Compound & Space group & Case & Method & Volume [Å³/atom] & experiment \\
\hline
HgAu$_2$SiTe$_4$ & I$\bar{4}$2m & - & HSE06 hybrid DFT & 31 & - \\
KAuO2 & Cmcm & - & GGA-PBEsol & 19 & KAuO2 (Pmmm): volume 15.75 Å³/atom (diffraction) \\
RhYSe & F$\bar{4}$3m & - & r2SCAN meta-GGA & 21 & - \\
BeKBr$_3$ & Cmc2$_1$ & - & MS1 & 33 & - \\
ordered PbSn$_{0.5}$Ge$_{0.5}$As$_2$ & I$\bar{4}$ & - & r2SCAN meta-GGA & 28 & - \\
CdCaSrAsP & Cmc2$_1$ & - & HISS+SOC & 26 & - \\
Ir$_5$Nb & Cmmm & - & HSE12s & 14 & - \\
MAX-phase V$_2$CGe & - & - & r2SCAN meta-GGA & 12 & - \\
IrNaTe$_2$ & P6$_3$/mmc & - & HSE06 hybrid DFT & 26 & - \\
NiMnCo$_2$B$_2$ & Fmm2 & - & SevenNet-0 (machine-learned potential) & 9 & - \\
omega-phase Ti & - & - & HSEsol & 16 & Ti (P63/mmc): volume 17.66 Å³/atom (diffraction) \\
ordered Mg$_{0.5}$Zn$_{0.5}$S & I$\bar{4}$2d & uniaxial strain ∥ [110]: +1% & HSE06 hybrid DFT & 21 & - \\
VLaO$_4$ & I4$_1$/a & initial symmetry C2/c & GGA-PBEsol & 13 & VLaO4 (P21/c): volume 13.90 Å³/atom (293 K, diffraction) \\
InGa2AlP4 & P-4m2 & +1% biaxial strain in the (001) plane & TM & 22 & - \\
Pd$_3$Au & I4/mmm & - & HSE06 hybrid DFT & 16 & - \\
Fe3Pd2 & I4/mmm & - & MACE-MPA-0 (machine-learned potential) & 14 & - \\
TiNbAu & P4/nmm & at 16 GPa & HSE06 hybrid DFT & 16 & - \\
CaCsSbCl$_6$ & P312 & - & r2SCAN+D3(BJ)-ATM & 36 & - \\
ordered Sn$_{0.5}$Ge$_{0.4}$Si$_{0.1}$ & Imm2 & - & HSE06 hybrid DFT & 28 & - \\
BaSrSc2Se6 & Cm & - & GGA-PBEsol & 28 & - \\
Ca$_2$SF$_2$ & I4/mmm & - & GGA-PBEsol & 16 & - \\
Al$_2$Co$_3$Mo$_3$ & R32 & 12 GPa & r2SCAN+rVV10 & 13 & - \\
PdTa & P4/nmm & (001) biaxial strain, ε = -3% & r2SCAN+rVV10 & 16 & - \\
VTa2Mo & P4/mmm & - & WC & 16 & - \\
MoVN$_2$ & P312 & - & PET-OMat-S (machine-learned potential) & 9 & - \\
Mg$_2$CaSb$_2$ & P$\bar{3}$m1 & - & BLYP & 30 & volume 28.51 Å³/atom (diffraction) \\
BeZnGe2As4 & I-4 & +1% uniaxial strain along [110] & SevenNet-l3i5+D3(BJ) (machine-learned potential) & 21 & - \\
stannite HgCu$_2$SiTe$_4$ & - & uniaxial strain ∥ [100]: +1.6% & PET-OMat-S (machine-learned potential) & 29 & - \\
Sr₂OIBr & Ima2 & - & GGA-PBEsol & 29 & - \\
Pd$_2$WNb & Pmmm & - & SevenNet-0 (machine-learned potential) & 16 & - \\
CdNaTeI & R3m & - & PET-OMAD-S (machine-learned potential) & 31 & - \\
SnMo$_2$N & P6$_3$/mmc & - & r2SCAN meta-GGA & 15 & - \\